{"compound": "CdH3I3S", "space_group": "P1", "method": "PET-MAD-S 1.6+D3(BJ) (machine-learned potential)", "formation energy per atom [eV/atom]": -0.5}
{"compound": "ordered Hf0.5Ti1.5Sn", "space_group": "P-6m2", "method": "PET-MAD-S 1.6 (machine-learned potential)", "atomic volume [Å³ per atom]": 19}
{"compound": "Cu3Ti2", "space_group": "P4/nmm", "system": "+3.6% (001) biaxial strain, out-of-plane dimension fixed", "method": "HLE17", "N(E) within ~0.2 eV of EF [states/eV per atom]": 0.645, "spin polarization near the Fermi level [%]": 8.93, "largest single-site spin moment (m_max) [μB]": 0.969}
{"compound": "Ti3Au2In", "space_group": "P4/mmm", "method": "DFT (PBEsol)", "calculated band gap Eg [eV]": 0.0}
{"compound": "triiron aluminide (Fe3Al)", "space_group": "Fm-3m", "system": "-2.4% [111] uniaxial strain", "method": "DFT-LDA", "remark": "doubtful", "atomic volume [Å³ per atom]": 10}
{"compound": "Al4In2P3Sb3", "space_group": "P3m1", "system": "(0001) in-plane biaxial strain of -2%", "method": "SCAN0", "calculated Eg^dir [eV]": 1.049}
{"compound": "Ni2SiV", "space_group": "P21/m", "method": "RPA@r²SCAN", "formation energy per atom [eV/atom]": -0.3}
{"compound": "Mo5Ta3", "space_group": "R32", "method": "EAM (force field)", "bulk modulus K [GPa]": 211}
{"compound": "AuBa2KSb2", "space_group": "P-6m2", "method": "DFT (PBEsol)", "atomic volume [Å³ per atom]": 34}
{"compound": "NZn2", "space_group": "P42/mnm", "system": "cell parameters taken from Co2N", "method": "r2SCAN meta-GGA", "avg. NN distance rNN [Å]": 1.817, "average distance from the Zn site to its 3 nearest neighbors [Å]": 1.878}
{"compound": "Ge2IrPd2SiTi3", "space_group": "Amm2", "method": "HSE06 hybrid DFT", "N(E) within ~0.2 eV of EF [states/eV per atom]": 0.445}
{"compound": "Cs2NaInF6", "space_group": "Fm-3m", "method": "DFT-LDA", "atomic volume [Å³ per atom]": 16, "measured": "volume 17.65 Å³/atom (diffraction)"}